Task: estimate the r2SCAN result for TaMnRuAl (space group F-43m) (-1% biaxial strain in the (001) plane).
Answer: density of electronic states g(E) within roughly 0.2 eV on either side of the Fermi level 0.717 states/eV per atom, average Fermi velocity 2.286 10⁵ m/s, spin polarisation in the vicinity of the Fermi level -95.77 % and highest spin moment of any atom 1.112 μB

Q: What does r2SCAN give for RuSn2 (space group I4/mcm) (pressurized to 5 GPa)?
A: The cell length a is 6.316 Å, the cell length c is 5.705 Å, the mass per unit volume is 9.880 g/cm3, the mean nearest-neighbor separation is 2.763 Å, the shortest Ru–neighbor distance in the first coordination shell is 2.763 Å and the first-shell Ru bond distance (max.) is 2.853 Å.
Experiment gives RuSn2 (I4/mcm) at ambient pressure a = 6.389, c = 5.693 Å (diffraction).